{"compound": "InBiSe3", "space_group": "R3m", "system": "nanosheet, 1-layer slab", "method": "r2SCAN+D4", "remark": "doubtful", "VBM depth below vacuum [eV]": 5.96}
{"compound": "wurtzite InSb(10-10) surface", "system": "11.9 Å thick film", "observed": "InSb (F-43m): ionisation energy 4.77 eV", "method": "HSE06", "VBM depth below vacuum [eV]": 4.89}
{"compound": "chalcopyrite MgSiP2", "space_group": "I-42d", "system": "(110) surface, 12.2 Å film", "method": "PBEsol", "VBM depth below vacuum [eV]": 5.47}
{"compound": "BaAu2PbO4", "space_group": "C2/m", "system": "(010) surface, 3.8 Å film", "method": "PBE", "VBM depth below vacuum [eV]": 5.42}
{"compound": "PtSnSe4", "space_group": "P2/m", "system": "nanosheet, 2L", "method": "LDA", "VBM depth below vacuum [eV]": 5.69}
{"compound": "Mg2PCl(11-20) surface", "space_group": "P-6m2", "system": "13.4 Å thick film", "method": "PBE", "VBM depth below vacuum [eV]": 4.91}
{"compound": "ordered ThSe0.5S2.5", "space_group": "Pm", "system": "nanosheet, 2L", "method": "rVV10", "remark": "doubtful", "VBM depth below vacuum [eV]": 6.27}
{"compound": "Pb3S2Se(11-20) surface", "space_group": "P-3m1", "system": "4.2 Å thick film", "method": "rev-vdW-DF2", "VBM depth below vacuum [eV]": 4.75}
{"compound": "ordered AlAs0.5Sb0.5(11-20) surface", "space_group": "R3m", "system": "4.2 Å thick film", "method": "WC", "VBM depth below vacuum [eV]": 5.37}
{"compound": "GaS", "space_group": "R-3m", "system": "nanosheet, 2L", "observed": "GaS (P63/mmc): ionisation energy 6.5 eV", "method": "PBE+D3", "VBM depth below vacuum [eV]": 5.70}
{"compound": "MgCdCl4", "space_group": "C2/m", "system": "sheet, 2 layers", "method": "PBEsol+D3", "VBM depth below vacuum [eV]": 7.93}
{"compound": "ordered Mg0.5Zn0.5O(010) surface", "space_group": "Pmc2_1", "system": "5.6 Å thick film", "method": "optB86b-vdW", "VBM depth below vacuum [eV]": 5.57}
{"compound": "rhombohedral WS2", "system": "nanosheet, 2L", "observed": "WS2 (R3m): ionisation energy 5.74 eV (film, 1 layer)", "method": "SCAN", "remark": "doubtful", "VBM depth below vacuum [eV]": 5.54}
{"compound": "GeS", "system": "nanosheet", "method": "rSCAN", "remark": "doubtful: it relaxed to a cell whose proportions differ from the given one's by over 8%", "VBM depth below vacuum [eV]": 5.38}
{"compound": "Sb2Se3", "space_group": "Pnma", "system": "nanosheet, 3L", "observed": "Sb2Se3 (orthorhombic, Pbnm setting, Pnma): ionisation energy 5.13 eV ((100) face, XPS valence band edge and secondary electron cut-off)", "method": "PBE+D3(BJ)", "VBM depth below vacuum [eV]": 4.96}
{"compound": "InN(110) surface", "space_group": "F-43m", "system": "7.1 Å thick film", "method": "revTPSS", "VBM depth below vacuum [eV]": 5.25}